vdW-DF-cx predicts that ZnSe (zinc selenide) [P42/mnm] has a volume of 24.6 Å^3/atom. Experimentally, ZnSe (F-43m) has a volume of 22.55 Å³/atom (diffraction).
DFT-PBEsol predicts that MoCo3Ni4 [I4/mmm] has an enthalpy of formation of 0.00 eV atom⁻¹.